DFT results

DFT-PBEsol run on Cs2NaInBr4 (P2/m) finished: transverse elastic wave velocity in the polycrystal = 1.279 km s⁻¹, elastic Debye temperature θ_D = 127.0 K
PET-MAD-S 1.6 (machine-learned potential) run on intermetallic Cu₃Ga (Pm-3m, No. 221) finished: cell volume per atom = 12.1 Å³ per atom
DFT-HSE06 run on ordered TaIn₀.₅Al₀.₅ (I-4m2, No. 119), keeping the Zr₂InAl lattice finished: DOS within ~0.2 eV of E_F = 0.639 states/eV per atom, average electron speed at the Fermi level = 4.268 10⁵ m/s
DFT-HSE06 run on Al₂PNbO₈ (Cmmm, No. 65) finished: computed energy band gap = 2.59 eV
DFT-PBEsol run on ordered Cd₀.₈Hg₀.₂Te (R3m, No. 160), 8 GPa finished: computed energy band gap = 0.55 eV [measured: Cd0.8Hg0.2Te (alloy, F-43m) at ambient pressure: band gap = 1.05 eV (300 K, optical transmission)]
HLE17 run on As₄SiS₈ (F-43m, No. 216) finished: computed smallest valence-to-conduction band gap at the same k-point = 1.961 eV
OFR2 run on intermetallic Sr₂RuGa (R3m, No. 160) finished: cell volume per atom = 32.0 Å³ per atom
DFT-PBEsol run on A15 V₃Pt, (001) in-plane biaxial strain of +0.8% (remark: without LO-TO splitting) finished: top zone-centre optical mode = 289 cm^-1
TASK run on Ba₄SrAu₂S₈ (barium strontium gold sulfide) (I4/mmm, No. 139) finished: hole eff. mass (directional harmonic avg.) = 0.608 m0
mBEEF run on CuAgGe₂N₂O₂ (Pm, No. 6) finished: cell volume per atom = 14.2 Å³ per atom
vdW-DF2 run on intermetallic NiAu₂CuSn₂ (Immm, No. 71), +2.25% axial strain along [001] at fixed cross-section finished: computed energy band gap = 0.00 eV
optB88-vdW run on ordered Sc₀.₅Al₀.₅N (R-3m, No. 166), -0.8% uniaxial deformation along [11-20] finished: cell volume per atom = 9.9 Å³ per atom
DFT-PBEsol run on Ni₃GaSi₂ (nickel gallium silicide) (P6/mmm, No. 191) finished: computed energy band gap = 0.00 eV
DFT-r2SCAN run on ordered Mg₀.₅Cd₀.₅SnO₃ (Pm, No. 6) finished: cell volume per atom = 14.1 Å³ per atom
DFT-HSE06 run on Cu2ZnHfS4 (I-42m), +1.6% biaxial strain in the (001) plane finished: computed smallest valence-to-conduction band gap at the same k-point = 2.370 eV
MACE-MPA-0 (machine-learned potential) run on SnC₅Si₂ (Amm2, No. 38) finished: cell volume per atom = 13.5 Å³ per atom
HISS+SOC run on BaW₂S₆ (barium tungsten sulfide) (C2/m, No. 12) (remark: without LO-TO splitting) finished: top zone-centre optical mode = 451 cm^-1
r²SCAN+D3(BJ)-ATM+SOC run on PtSSe (C2/m, No. 12) finished: computed energy band gap = 0.89 eV
DFT-HSE06 run on ZrTi₂VN₄ (zirconium titanium vanadium nitride) (R3m, No. 160) (remark: doubtful: it includes the strain energy of another functional's geometry) finished: formation energy per atom = -1.58 eV per atom
BEEF-vdW run on intermetallic Ir₂PtNi (I-4m2, No. 119) finished: DOS within ~0.2 eV of E_F = 1.270 states/eV per atom, average electron speed at the Fermi level = 3.174 10⁵ m/s
DFT-PBEsol run on Zr₃Ti₃Ge₂As (P-62m, No. 189), (0001) in-plane biaxial strain of -1% finished: lowest Γ-point phonon frequency excluding acoustic modes (imaginary reported as negative) = 141.3 cm^-1
MACE-MPA-0 (machine-learned potential) run on TiMnRhGe (F-43m), +1.6% biaxial strain in the (001) plane finished: lowest Γ-point phonon frequency excluding acoustic modes (imaginary reported as negative) = 174.1 cm^-1
GFN1-xTB (tight binding) run on Ge3PbC4 (Pm) finished: DOS within ~0.2 eV of E_F = 0.227 states/eV per atom
DFT (LDA) run on CsCl-type potassium hydride, (001) in-plane biaxial strain of +1.2% finished: lowest Γ-point phonon frequency excluding acoustic modes (imaginary reported as negative) = 461.0 cm^-1, average high-frequency dielectric constant = 3.385, zero-frequency electronic refractive index (directional average) = 1.840, signed birefringence (n_ε − n_ω) = -0.005 [measured: unstrained KH (cubic, Fm-3m): refractive index = 1.453 (at 589 nm)]